mu-Co7Nb6, at 5 GPa by PBEsol → mean atomic volume 12.9 Å^3/atom
Ga4Pd2Sc (R-3m, No. 166) by MACE-MPA-0 (machine-learned potential) → mean atomic volume 17.2 Å^3/atom
Al2Ti6O (P-3m1, No. 164), at 9 GPa by LDA → mean atomic volume 13.4 Å^3/atom
FeV3Sc2 (P63/mmc, No. 194) by PBEsol → mean atomic volume 15.2 Å^3/atom
carbon dioxide (CO2) (Pbcn, No. 60) by rVV10 (remark: doubtful: two programs disagree under rVV10) → mean atomic volume 14.2 Å^3/atom [experimental value: CO2 (Pa-3): volume = 14.82 Å³/atom (150 K, diffraction)]
PbCd2STe2 (Imm2) by PBEsol → mean atomic volume 34.3 Å^3/atom
Ta2Ru (C2/m), -1.2% uniaxial strain along [100] by PET-OMat-S (machine-learned potential) → mean atomic volume 16.8 Å^3/atom
chalcopyrite zinc silicon phosphide, -1.6% biaxial strain in the (110) plane by N12 → mean atomic volume 18.0 Å^3/atom
CuW6Ta (P4/mmm, No. 123) by PBEsol → mean atomic volume 15.5 Å^3/atom
CeCoSi (P4/nmm), +0.75% uniaxial strain along [001] by CHGNet 0.3.0 (machine-learned potential) → mean atomic volume 18.2 Å^3/atom
FeV3 (Pm-3n, No. 223) by r2SCAN+rVV10 → mean atomic volume 12.2 Å^3/atom
Cu2GaAlSe4 (Aem2), +1.2% biaxial strain in the (001) plane by PET-OMat-S (machine-learned potential) → mean atomic volume 22.7 Å^3/atom
NbCuO3 (P21/c, No. 14), +1% biaxial strain in the (001) plane by MACE-MPA-0+D3(BJ) (machine-learned potential) → mean atomic volume 11.5 Å^3/atom [experimental value: unstrained NbCuO3 (C2/m): volume = 13.54 Å³/atom (diffraction)]
TaAlGe (Cmcm) by PET-OMat-S (machine-learned potential) → mean atomic volume 16.5 Å^3/atom
AlPd3SnNi (P-6m2, No. 187) by PBEsol → mean atomic volume 14.8 Å^3/atom
ZrHf5Se3 (R3, No. 146) by rVV10 → mean atomic volume 21.8 Å^3/atom
lithium aluminum disulfide (LiAlS2) (I-42d, No. 122) by revM06 → mean atomic volume 19.6 Å^3/atom
ordered GeS0.2Se0.6Te0.2 (R3m, No. 160), R3m order with 14% unlike pairs by SevenNet-l3i5 (machine-learned potential) → mean atomic volume 24.5 Å^3/atom
Mo2W3Ta2 (R-3m, No. 166) by SCAN → mean atomic volume 16.0 Å^3/atom
defect chalcopyrite cadmium aluminum selenide (I-4, No. 82), -0.8% biaxial strain in the (001) plane by PBEsol → mean atomic volume 25.1 Å^3/atom [experimental value: unstrained CdAl2Se4 (I-4): volume = 25.20 Å³/atom (diffraction)]
PtCo5MoTi (Pmm2, No. 25) by PBEsol → mean atomic volume 11.7 Å^3/atom
ZrNi7 (P-6m2) by EAM (force field) → mean atomic volume 11.8 Å^3/atom
Ti2Si (I4/mcm, No. 140) by HSE06 → mean atomic volume 15.3 Å^3/atom
YCuO3 (R-3c), +0.8% biaxial strain in the (0001) plane by SevenNet-l3i5 (machine-learned potential) → mean atomic volume 11.1 Å^3/atom
V2MnS6 (C2/m, No. 12) by rev-vdW-DF2 → mean atomic volume 16.8 Å^3/atom
Sn12Cr (Im-3, No. 204) by PBEsol → mean atomic volume 25.4 Å^3/atom
CoTa2 (I4/mcm, No. 140) by HSE06 → mean atomic volume 15.2 Å^3/atom [experimental value: volume = 15.49 Å³/atom (diffraction)]
C4O2Se4 (P21/c, No. 14), at 6 GPa by rVV10 → mean atomic volume 15.3 Å^3/atom
Al5FeMn4 (P4/mmm, No. 123) by PBEsol → mean atomic volume 12.4 Å^3/atom
Hf2Cr2C3 (R3m, No. 160), +2% biaxial strain in the (10-10) plane by PBEsol → mean atomic volume 11.5 Å^3/atom
WCu7 (Fm-3m) by GFN1-xTB (tight binding) → mean atomic volume 14.6 Å^3/atom
ordered Cd0.5Zn0.5O (P3m1, No. 156) by PBEsol → mean atomic volume 13.9 Å^3/atom